DFT results

1. FeSn2TaO8 (Immm): r²SCAN+rVV10 (remark: not the ground state) hole eff. mass (directional harmonic avg.) 2.190 m0, highest spin moment of any atom 4.069 μB
2. VWNb₂O₈ (Cmmm): GGA-PBEsol (remark: not the ground state) total magnetic moment per atom 0.17 μ_B/atom
3. GaCuMg₄ (I422), +0.8% biaxial strain parallel to (110): GGA-PBEsol (remark: doubtful) strain-induced change in total energy 0.608 meV atom⁻¹
4. Ta₂NaRbO₆ (Amm2): r²SCAN+rVV10 CBM effective mass 0.42 m0
5. V3Mo5 (Im-3m): SevenNet-l3i5 (machine-learned potential) polycrystalline longitudinal elastic wave velocity vl 5.913 km s⁻¹, S-wave velocity of the polycrystalline material 2.317 km s⁻¹, Debye temperature from elastic constants 317.2 K
6. KCuC2 (P4/mmm): GGA-PBEsol CBM effective mass 0.53 m0
7. Ga₇N₃Sb₂As₂ (P1): DFT-LDA calculated band gap Eg 0.00 eV
8. Ag₂La₂CaSrTe₆ (Pm): r²SCAN0 calculated band gap Eg 2.28 eV
9. TeSe₂ (C2): DFT-LDA calculated minimum direct band gap 0.588 eV
10. SrGeF₆ (strontium hexafluorogermanate) (Fm3̄m): r²SCAN (remark: doubtful) hole eff. mass (directional harmonic avg.) 6.626 m0
11. La₂NOCl (P3m1): SG4 (remark: without LO-TO splitting) highest optical phonon frequency at Γ 508 1/cm
12. FePt (R3̄m): EAM (force field) single-crystal elastic constant C44 42.98 GPa, ν (Hill average) 0.388, polycrystalline longitudinal elastic wave velocity vl 4.052 km s⁻¹, S-wave velocity of the polycrystalline material 1.735 km s⁻¹, Debye temperature from elastic constants 250.6 K; vs measured: FePt (L1_0, P4/mmm): Debye temperature = 340 K (correlated Debye model); FePt (P4/mmm): Poisson's ratio = 0.31 (293 K, electromagnetic acoustic resonance)